{"formula": "Hf2TiFe6Sn3", "sg": "Immm", "xc": "SCAN", "remark": "doubtful: it includes the strain energy of another functional's geometry", "formation energy per atom [eV/atom]": -0.22}
{"formula": "SrSi2", "sg": "P4/nmm", "experimental value": "SrSi2 (P4132): volume = 23.26 Å³/atom (diffraction)", "xc": "DFT (r2SCAN)", "volume per atom [Å³ per atom]": 23.8}
{"formula": "Ag4SrP2", "sg": "R-3m", "xc": "hybrid DFT (HSE06)", "computed band-gap energy [eV]": 0.00}
{"formula": "SrPt2Zn3", "sg": "P6/mmm", "xc": "hybrid DFT (HSE06)", "computed band-gap energy [eV]": 0.00}
{"formula": "SnMoTe4", "sg": "P-6m2", "xc": "r2SCAN+rVV10", "formation energy per atom [eV/atom]": -0.07}
{"formula": "ordered Sc0.75Al0.25N", "sg": "Pm-3m", "case": "(001) plane strained biaxially by +1.5%", "xc": "DFT (PBEsol)", "volume per atom [Å³ per atom]": 10.8}
{"formula": "In2STe2", "sg": "Imm2", "xc": "DFT (LDA)", "remark": "doubtful: it includes the strain energy of another functional's geometry", "formation energy per atom [eV/atom]": -0.33}
{"formula": "NiIn4", "sg": "Pm-3m", "xc": "PET-OMat-S (machine-learned potential)", "remark": "without LO-TO splitting", "highest-frequency Γ mode without LO–TO splitting [1/cm]": 263}
{"formula": "AgSnGaF6", "sg": "P312", "xc": "DFT (PBEsol)", "volume per atom [Å³ per atom]": 15.1}
{"formula": "SnPb3STeSe2", "sg": "Pmm2", "case": "-1% [100] uniaxial strain", "xc": "DFT (r2SCAN)", "lowest zone-center optical phonon frequency (negative if imaginary) [1/cm]": -31.01}
{"formula": "In3GaP3As", "sg": "Cm", "xc": "DFT (r2SCAN)", "volume per atom [Å³ per atom]": 24.9}
{"formula": "CaAl2B2O7", "sg": "R32", "xc": "SCAN", "remark": "doubtful: it includes the strain energy of another functional's geometry", "formation energy per atom [eV/atom]": -3.15}
{"formula": "TiHf2O6", "sg": "P-31m", "xc": "WC", "bulk elastic modulus [GPa]": 221}
{"formula": "AlTiTa", "sg": "P4/nmm", "case": "on the lattice of MgTiTa", "xc": "hybrid DFT (HSE06)", "computed band-gap energy [eV]": 0.00}
{"formula": "Sr2ScSbO6", "sg": "R-3", "xc": "r2SCAN+D3(BJ)-ATM", "lowest zone-center optical phonon frequency (negative if imaginary) [1/cm]": 15.23, "mean electronic dielectric constant ε∞": 3.891, "long-wavelength refractive index n∞ averaged over polarisation directions": 1.973, "ne − no": -0.017}
{"formula": "Ti2Pt2Ni2InAl", "sg": "P-4m2", "case": "-1% [001] uniaxial strain", "xc": "r2SCAN+rVV10", "volume per atom [Å³ per atom]": 14.5}
{"formula": "CsMgAgO2", "sg": "Cmme", "xc": "r2SCAN+D3(BJ)", "mean electronic dielectric constant ε∞": 3.861, "long-wavelength refractive index n∞ averaged over polarisation directions": 1.965}
{"formula": "La2InGa3Al4", "sg": "Amm2", "case": "+0.8% [001] uniaxial strain", "xc": "DFT (PBEsol)", "computed band-gap energy [eV]": 0.00}
{"formula": "CoPt5", "sg": "P-62m", "xc": "EAM (force field)", "volume per atom [Å³ per atom]": 14.4}
{"formula": "Ag2Al2SeS3", "sg": "C2", "xc": "hybrid DFT (HSE06)", "computed band-gap energy [eV]": 2.90}
{"formula": "Na2InRhCl6", "sg": "R3", "case": "lattice fixed to that of Na2LiRhCl6", "xc": "DFT (r2SCAN)", "maximum atom-resolved spin moment [μ_B]": 1.659}
{"formula": "AuAlSe2", "sg": "P2/c", "xc": "hybrid DFT (HSE06)", "volume per atom [Å³ per atom]": 22.0}
{"formula": "Zn3AlO4", "sg": "I-42m", "xc": "DFT (PBEsol)", "volume per atom [Å³ per atom]": 11.7}
{"formula": "CsZnAs", "sg": "P63/mmc", "xc": "r2SCAN+D3(BJ)", "formation energy per atom [eV/atom]": -0.56}